Simulation summary

With r2SCAN+D3(BJ), we obtain for zinc-blende BeO (at 8 GPa) an average volume per atom of 6.7 Å³/atom. In the lab, BeO (P63mc) at ambient pressure shows a volume of 6.90 Å³/atom (diffraction).